Simulation summary

Hf-Zr-Sn compound Hf3Zr4Sn (Pmm2); r2SCAN+rVV10 (remark: doubtful: it includes the strain energy of another functional's geometry); formation energy -0.12 eV/atom
Co-Pd compound Co3Pd (C2/m), constrained to the Co3Cu lattice; DFT (PBEsol); density of states within about 0.2 eV of the Fermi level 1.006 states/eV per atom; mean Fermi velocity 3.065 10⁵ m/s; spin polarisation near the Fermi level -72.52 %; largest spin moment on one atom 1.710 μB
epsilon-ditungsten carbide, biaxially strained by +2.4% in the (10-10) plane; LAK; volume 13.0 Å³/atom
nickeline (nickel arsenide), P = 10 GPa; DFT (PBEsol); change in volume -5.562 %
Fe3TeO6 (R3); rSCAN (remark: doubtful: it includes the strain energy of another functional's geometry); formation energy -1.34 eV/atom
AlVTe4 (aluminum vanadium telluride), ultrathin sheet; HSE06 hybrid DFT (remark: not the ground state); magnetic moment 0.15 μB/atom
tetragonal TaRu, biaxially strained by +1% in the (001) plane; DFT (PBE); density of states within about 0.2 eV of the Fermi level 1.042 states/eV per atom; mean Fermi velocity 4.606 10⁵ m/s; energy relative to the unstrained cell 3.586 meV/atom; mean in-plane stress, positive in tension 3.464 GPa
Bi2FeAlO6 (bismuth iron aluminum oxide) (C2/m); WC (remark: doubtful); magnetic moment 0.25 μB/atom
lanthanum yttrium oxide (P3m1); GW (G0W0@PBE); computed band gap 5.46 eV
VSn2S6 (P-3m1); r2SCAN+D3(BJ) (remark: doubtful: it includes the strain energy of another functional's geometry); formation energy -0.70 eV/atom
Ni-Al compound Ni3Al5 (P4/mmm); DFT (PBE) (remark: doubtful: the k-mesh, or the interpolation on it, may be too coarse); density of states within about 0.2 eV of the Fermi level 0.273 states/eV per atom
Hf2CSi (R-3m), +1% biaxial strain in the (0001) plane; DFT (PBE); energy relative to the unstrained cell 2.402 meV/atom; mean in-plane stress, positive in tension 2.402 GPa
W-Mo compound W2Mo (Fmmm), uniaxial strain ε = +1.5% along [100]; DFT (PBEsol); density of states within about 0.2 eV of the Fermi level 0.528 states/eV per atom
InGaBP3 (P3m1); PET-OMAD-S (machine-learned potential); formation energy -0.04 eV/atom
molybdenum diselenide (Pa-3); DFT (PBEsol); volume 19.8 Å³/atom
stannite CZTS, uniaxial strain ε = +1.5% along [001]; MACE-MPA-0 (machine-learned potential); volume 20.5 Å³/atom [lab value: unstrained Cu2ZnSnS4 (I-4): volume = 20.02 Å³/atom (293 K, diffraction)]
PdCuSn8 (C222); DFT (PBEsol); density 7.938 g/cm³; mean distance to the nearest neighbour 2.763 Å; lattice constant a 6.365 Å; lattice constant b 11.55 Å; lattice constant c 6.373 Å; mean distance from the Pd site to its 8 nearest neighbours 2.788 Å
Au-Cu-Al compound AuCuAl4 (Cccm); DFT (PBEsol); formation energy -0.22 eV/atom
Si2GeSn (P3m1), +1% uniaxial strain along [0001]; r2SCAN meta-GGA; volume 24.3 Å³/atom
LaMnO3 (Pm-3m), at 12 GPa; DFT (PBE); volume 11.1 Å³/atom [lab value: LaMnO3 (Pnma) at ambient pressure: volume = 12.14 Å³/atom (diffraction)]
scandium aluminate (R3c); r2SCAN+D3(BJ)-ATM; lowest optical phonon at the zone centre (negative if imaginary) 243.4 cm⁻¹
ZnGeI6, sheet; DFT (PBEsol); computed band gap 0.21 eV
ordered Sn0.75Si0.25O2 (R-3); rigid-ion Morse (force field); shear modulus (Hill average) 111.8 GPa; Young's modulus (Hill average) 291.6 GPa; elastic constant C11 448.7 GPa; elastic constant C12 188.2 GPa; elastic constant C13 124.1 GPa; elastic constant C33 468.0 GPa
Sr2Hg4CdIn (R-3m); PET-MAD-S 1.6 (machine-learned potential) (remark: without LO-TO splitting); highest zone-center phonon 125 cm-1